First-principles data

Experiment gives ZnS (F-43m) a formation enthalpy of -206 kJ/mol (298 K, thermochemical tables).
Q: What does r2SCAN meta-GGA give for rock-salt ZnS (Fm-3m)?
A: The formation energy is -0.67 eV per atom.

Q: What does PET-MAD-S 1.6 (machine-learned potential) give for Ga2In3P3As2 (Imm2)?
A: The formation energy is -0.40 eV per atom.

Q: What does PET-OMat-S (machine-learned potential) give for Sc4Al3Ru (Im-3m)?
A: The formation energy is -0.50 eV per atom.

Task: estimate the DFT (PBE) result for NaBiTi2O6 (P4/mmm).
Answer: formation energy -2.37 eV per atom

Task: estimate the r²SCAN+D3(BJ) result for GaScO3 (Cm).
Answer: formation energy -2.90 eV per atom

Task: estimate the rev-vdW-DF2 result for AuTeI (P21/c).
Answer: formation energy -0.27 eV per atom

Q: What does r2SCAN meta-GGA give for Cd2Mg3O5 (I-4m2) (remark: doubtful: it includes the strain energy of another functional's geometry)?
A: The formation energy is -2.19 eV per atom.

Q: What does SevenNet-0 (machine-learned potential) give for Co3RuSiGe (Pm)?
A: The formation energy is -0.28 eV per atom.

Q: What does DFT (PBE) give for In3GaO6 (R3)?
A: The formation energy is -1.59 eV per atom.

Task: estimate the DFT (PBEsol) result for Hf2GeSiO8 (Cmm2).
Answer: formation energy -2.86 eV per atom

Task: estimate the PBE+D3(BJ) result for CdBeSSe (P3m1).
Answer: formation energy -0.58 eV per atom

Task: estimate the r2SCAN meta-GGA result for Sc2TaNbO8 (C2).
Answer: formation energy -3.42 eV per atom